Computed values

rhenium molybdenum sulfide ReMoS₄ [#187] | PBE+D3(BJ) | formation energy: -0.70 eV per atom
hafnium iridium nickel silicide HfIr₂NiSi₄ [#6] | PET-OMat-S (machine-learned potential) | formation energy: -0.51 eV per atom
W₃SnS₆Se₂ [#6] | rev-vdW-DF2 (remark: doubtful: it includes the strain energy of another functional's geometry) | formation energy: -0.56 eV per atom
PZT 50/50 [#123], started as P4/mmm | PBEsol (remark: doubtful: it includes the strain energy of another functional's geometry) | formation energy: -2.41 eV per atom
Ca2Cr2BO7 [P-421m] | PBE+U | formation energy: -2.62 eV per atom
gallium aluminum nitride GaAlN₂ [#156] | SCAN (remark: doubtful: it includes the strain energy of another functional's geometry) | formation energy: -1.09 eV per atom
Ga₃Al₂P₃As₂ [#44] | PBEsol | formation energy: -0.42 eV per atom
Pt3Se2Te4 [C2/m], C2/m order with 44% unlike pairs | optB88-vdW (remark: doubtful: it includes the strain energy of another functional's geometry) | formation energy: -0.25 eV per atom
CsNaMnO2 [Cccm] | PBE+U | formation energy: -1.65 eV per atom
molybdenum rhenium selenide MoReSe₄ [#187] | r2SCAN (remark: doubtful: it includes the strain energy of another functional's geometry) | formation energy: -0.41 eV per atom
cubic rhenium trioxide | PBE | formation energy: -1.65 eV per atom [experimental value: formation enthalpy = -588.9 kJ/mol (298 K, Barin thermochemical tables)]
NbTaSTe₃ [#156] | vdW-DF-cx | formation energy: -0.57 eV per atom
Hf₅NbCN₅ [#156] | r2SCAN (remark: doubtful: it includes the strain energy of another functional's geometry) | formation energy: -1.65 eV per atom
iron vanadium oxide FeVO₃ [#161] | PBEsol | formation energy: -1.86 eV per atom
Si8C7Ge [Pm] | PET-OMAD-S (machine-learned potential) | formation energy: -0.05 eV per atom
CoNi3Si8 [Cmmm] | PBEsol (remark: doubtful: it includes the strain energy of another functional's geometry) | formation energy: -0.50 eV per atom
indium gallium telluride InGaTe₂ [#187] | PBE+D3(BJ) | formation energy: -0.27 eV per atom
lead tin selenide Pb₄SnSe₅ [#139] | PBEsol | formation energy: -0.52 eV per atom
zirconium niobium vanadium nitride ZrNb₄VN₆ [#156] | PET-OMat-S (machine-learned potential) | formation energy: -1.07 eV per atom
Be₂Zn₃S₃Se₂ [#160] | MACE-MPA-0+D3(BJ) (machine-learned potential) | formation energy: -0.81 eV per atom
InSb [Immm] | PBEsol | formation energy: -0.02 eV per atom [experimental value: InSb (F-43m): formation enthalpy = -30.5 kJ/mol, or -0.158 eV/atom]
YHgCr3O8 [P63mc] | PBE+U | formation energy: -2.22 eV per atom
Mo2Re2S5Se3 [Pm] | PBE+D3(BJ) | formation energy: -0.59 eV per atom
HfSi4Ge5 [Cm] | PET-OMat-S (machine-learned potential) | formation energy: 0.17 eV per atom